* black ZnP2, Al_{Zn} (site 1 of 2), 1-in-8 replacement: r2SCAN unit-cell parameter a 8.710 Å, b-axis lattice constant 7.249 Å, c lattice constant 7.672 Å, average distance from the dopant site to its 4 nearest neighbors 2.378 Å, relative change in volume per atom 0.312 %
* Ti4GaGeN2 in P-6m2, no. 187, Zn_{Ga}, 1-in-4 replacement: r2SCAN+rVV10+SOC substitution energy E_sub 0.67 eV
* TaSn2 in P3112, no. 151, V_{Sn}^×, 27-atom simulation cell: r2SCAN average outward displacement of the defect's nearest neighbors -0.036 Å, largest atomic shift in the host crystal 0.284 Å
* Cu2InAlSe4 in I-42m, no. 121, (100)-oriented surface, 14.2-Å-thick slab: vdW-DF2 electron affinity (EA) 4.51 eV
* Co3Pd in I4/mmm, no. 139: LDA D(E) averaged from about 0.2 eV below to about 0.2 eV above E_F 1.133 states/eV per atom, mean carrier speed at the Fermi energy 2.999 10⁵ m/s, spin polarisation near the Fermi level -73.59 %, maximum site-projected spin moment 1.746 Bohr magnetons
* GaAl3N2As2 in Pm, no. 6, Al_{Ga}^×, 32-atom simulation cell: HISS+SOC D(E) averaged from about 0.4 eV below to about 0.4 eV above E_F 0.003 states/eV per atom
* GeAs2Te4 in R-3m, no. 166, 2D sheet, 2-layer-thick film: TASK electron effective mass 0.06 mₑ
* VSn3S8 in R-3m, no. 166, Sn_{S}^× (next to 2 Sn and 1 V), 24-atom simulation cell: r2SCAN D(E) averaged from about 0.4 eV below to about 0.4 eV above E_F 0.127 states/eV per atom, spin polarisation near the Fermi level 66.67 %, total spin moment m_s of the cell 3.999 Bohr magnetons, maximum site-projected spin moment 1.790 Bohr magnetons
* V3B4 in Immm, (010) surface, 7.5 Å film: LDA (remark: doubtful: it includes the strain energy of another functional's geometry) surface energy σ 4.64 J m⁻²
* Ba2VPO7 in Cm, no. 8: r2SCAN calculated largest energy gap near the Fermi level 3.658 eV, calculated energy gap between occupied and unoccupied states 3.658 eV
* Pt2Cu in Pnma, (100) surface, 7.6 Å film: HISS+SOC calculated band gap 0.00 eV
* Ti2VMo5N4 in Pmm2, no. 25, Vac_{N}^× (next to 5 Mo and 1 V), 24-atom supercell, referenced to the pure elements: r2SCAN E_f 1.34 eV
* RhNi2Te6 in P-31m, (10-10) surface, 17.5 Å film: r2SCAN mean nearest-neighbour (NN) spacing 2.522 Å, slab thickness between the outermost nuclei 15.33 Å, shortest interatomic distance d_min 2.444 Å
* Zr2Zn3 in P4/mbm, no. 127, (100)-oriented surface, 9.7-Å-thick slab: r2SCAN surface energy σ 1.87 J m⁻²
* MgPdF6 in R-3, no. 148, (10-10)-oriented surface, 4.3-Å-thick slab: r2SCAN+D3(BJ)-ATM ionization energy 8.68 eV
* beta-Ti3Au in Pm-3n, no. 223, Hf_{Ti}, 1-in-24 replacement: SOGGA (remark: doubtful: it includes the strain energy of another functional's geometry) substitution energy E_sub 0.22 eV
* Ti8Si in I4/mmm, no. 139, (100)-oriented surface, 8.6-Å-thick slab: r2SCAN D(E) averaged from about 0.2 eV below to about 0.2 eV above E_F 1.130 states/eV per atom
* Y5Ag2In in I4/mcm, no. 140, Mg_{In}, 1-in-4 replacement: PET-OMAD-S (machine-learned potential) substitution energy E_sub 1.33 eV
* YAgCuIn in F-43m, no. 216, (110)-oriented surface, 4.8-Å-thick slab: HSE06 calculated band gap 0.00 eV
* PtAl4Ge in P4/mmm, no. 123, (101)-oriented surface, 6.9-Å-thick slab: PBEsol electron work function 3.93 eV
* BaLa2O2 in I4/mmm, no. 139, (101)-oriented surface, 4.1-Å-thick slab: vdW-DF3-opt1 (remark: doubtful: it includes the strain energy of another functional's geometry) surface energy σ 0.58 J m⁻²
* CoPtNi2 in P4mm, no. 99, (110)-oriented surface, 7.4-Å-thick slab: PBEsol net magnetic moment μ 0.87 Bohr magnetons per atom
* La5Ru2Au in Fmmm: OFR2 D(E) averaged from about 0.4 eV below to about 0.4 eV above E_F 0.938 states/eV per atom
* GaAl2P2As in Cm, no. 8, V_{As}^×, 36-atom supercell, referenced to the pure elements: MACE-MPA-0 (machine-learned potential) E_f 3.22 eV
* In4Ga3AlSb8 in Cm, no. 8, In_{Ga}^× (site 2 of 3), 32-atom supercell, referenced to the pure elements: r2SCAN E_f -0.09 eV
* Cu5Al2 in R-3m, no. 166: MACE-MPA-0 (machine-learned potential) elastic stiffness c44 44.35 GPa, Poisson's ratio (Voigt–Reuss–Hill average) 0.327, polycrystalline longitudinal elastic wave velocity v_l 5.058 km s⁻¹, transverse wave speed c_T in a polycrystalline solid 2.564 km s⁻¹, θ_D^el 365.1 K
* InGaTe2 in I4/mcm, no. 140, (101)-oriented surface, 5.2-Å-thick slab: HISS (remark: doubtful: it includes the strain energy of another functional's geometry) surface energy σ 0.14 J m⁻²
* Ca2FeReO6 in P21/c, no. 14: HSE06 (remark: doubtful) maximum site-projected spin moment 4.106 Bohr magnetons; vs experiment: ordered moment 4 μB (monoclinic double perovskite, low-temperature phase 1, for Fe, 2 K, neutron powder diffraction)
* TaNb2VC2 in P3m1, no. 156, (11-20)-oriented surface, 4.6-Å-thick slab: rev-vdW-DF2 calculated band gap 0.00 eV
* Hf4InC2As in P-6m2, no. 187, (11-20)-oriented surface, 6.7-Å-thick slab: PBEsol electron work function 3.64 eV
* VSnSe4 in P-1, no. 2: rVV10 net magnetic moment μ 0.13 Bohr magnetons per atom
* In8BiAs9 in R3m, far pair: HSE06 (remark: doubtful) total spin moment m_s of the cell 0.250 Bohr magnetons, maximum site-projected spin moment 0.024 Bohr magnetons